When CaMgZn2Al (space group I-4m2) is calculated with PBEsol, the mean atomic volume is 20.2 Å^3/atom.
We ran r2SCAN on MgHgZnSe3 (space group P3m1, no. 156) and found that its mean atomic volume is 26.1 Å^3/atom.
We ran SevenNet-0 (machine-learned potential) on SrCaPb2O6 (space group Pmc21, no. 26) and found that its mean atomic volume is 14.8 Å^3/atom.
When bismuth sulfide (Bi2S3) (space group R-3c, no. 167) is calculated with r2SCAN, the mean atomic volume is 27.8 Å^3/atom. As measured, Bi2S3 (Pnma) has a volume of 25.11 Å³/atom (diffraction).
When Sn2V2CGe3 (space group Pmm2) is calculated with HSE06 (remark: doubtful: the cell isn't fully relaxed), the mean atomic volume is 21.1 Å^3/atom.
When Sn2SeS3 (space group R-3m) is calculated with optPBE-vdW, the mean atomic volume is 25.3 Å^3/atom.
We ran HSE06 on rutile WO2 (space group P42/mnm) and found that its mean atomic volume is 10.9 Å^3/atom. Experiment gives WO2 (P21/c) a volume of 11.09 Å³/atom (diffraction).
We ran r2SCAN on La3AuZn2 (space group P4/mmm, no. 123) and found that its mean atomic volume is 26.6 Å^3/atom.
We ran PBEsol on Ta5Pt (space group Cmmm, no. 65) and found that its mean atomic volume is 17.1 Å^3/atom.
We ran PBEsol on CuO2 (space group Immm) (remark: doubtful) and found that its mean atomic volume is 9.8 Å^3/atom. When CuO2 (Fmmm) is measured, the volume is 18.93 Å³/atom (diffraction).
When TaTi2Ni6Al3 (space group Immm) is calculated with MACE-MPA-0 (machine-learned potential), the mean atomic volume is 12.9 Å^3/atom.
We ran r2SCAN+rVV10 on Mg8SeTe7 (space group P3m1) and found that its mean atomic volume is 32.4 Å^3/atom.
When MgPd2Sb (space group Immm, no. 71) is calculated with BLYP, the mean atomic volume is 18.9 Å^3/atom.
When wurtzite InN (space group P63mc) is calculated with PBEsol, the mean atomic volume is 15.5 Å^3/atom. Measurements on InN (P63mc) find a volume of 15.39 Å³/atom (diffraction).
We ran HSE12 on Mg4CuSi (space group I422, no. 97) and found that its mean atomic volume is 18.7 Å^3/atom.
We ran HSE06 on Fe5Al4Si (space group P4/mmm, no. 123) ((110) biaxial strain, ε = -1.5%) (remark: doubtful: it relaxed to a cell whose proportions differ from the given one's by over 8%) and found that its mean atomic volume is 11.7 Å^3/atom.